compound; symmetry; case; theory; remark; cell volume per atom [A^3/atom]; experiment
sulphuryl chloride; Fdd2; external pressure of 4 GPa; rev-vdW-DF2; doubtful: it relaxed to a cell whose proportions differ from the given one's by over 8%; 17.3; -
Ni5AuAgIn5; Cm; -; SevenNet-l3i5 (machine-learned potential); -; 18.2; -
B1 Ga1 P2; P3m1; ε_biax = +0.8% in the (11-20) plane; PET-MAD-S 1.6 (machine-learned potential); -; 15.9; -
ordered Si0.5Ge0.25Sn0.25; Pmm2; ε_biax = +4.5% in the (001) plane; PET-OMAD-S (machine-learned potential); -; 24.8; -
Al1 Ru3 Sn1 Y1; P-6m2; -; MACE-MPA-0 (machine-learned potential); -; 18.1; -
SrHOF; P63mc; -; DFT (PBEsol); -; 13.1; -
L12 TiPd3; -; ε_biax = -3% in the (111) plane; optPBE-vdW; -; 14.6; unstrained TiPd3 (Pm-3m): volume 13.94 Å³/atom (diffraction)
Hf1 Ni2 Si2 Ti1; R3m; ε_biax = -0.5% in the (0001) plane; r2SCAN meta-GGA; -; 14.9; -
Co3 Ga1 Ti2; R-3m; -; SevenNet-l3i5 (machine-learned potential); -; 12.9; -
Au4 Mg3 Mn1; I4/mmm; -; DFT (PBEsol); -; 16.8; -
Fe1 Ni1 Ta3; Cmme; -; EAM (force field); -; 15.0; -
ScHfN; P-6m2; -; r2SCAN meta-GGA; -; 15.4; -
VPt4; C2/m; -; PET-OMat-S (machine-learned potential); -; 15.0; -
C1 Ga2 Hf6; P4/mmm; -; r2SCAN meta-GGA; -; 18.5; -
Hg1 Pb1 Se2; P-4m2; -; PBE0; -; 34.6; -
Cu5 Ga1 Zn4; P4/mmm; -; PET-OMAD-S (machine-learned potential); -; 12.4; -
MgCu8; I4/mmm; -; HSE06 hybrid DFT; -; 12.6; -
Mg3 O12 Si2 Sn2 Zn1; P1; -; LAK; doubtful: the cell isn't fully relaxed; 11.3; -
bcc plutonium; -; -; r2SCAN meta-GGA; not the ground state; 28.6; Pu (P21/m): volume 20.03 Å³/atom (diffraction)
Al5 As2 Ga1 N1 P3; Pm; -; PET-OMAD-S (machine-learned potential); -; 19.2; -
gallium orthotantalate; P1; -; r2SCAN meta-GGA; -; 12.7; -
Se8 Sn4 Te2 Ti1; P3m1; -; rev-vdW-DF2; -; 26.5; -
Cd3 Se1 Te3 Zn1; P3m1; -; r2SCAN meta-GGA; -; 31.7; -
4H-Ag; P63/mmc; -2% uniaxial strain along [11-20]; DFT-LDA; -; 16.0; unstrained Ag (P63/mmc): volume 18.04 Å³/atom (diffraction)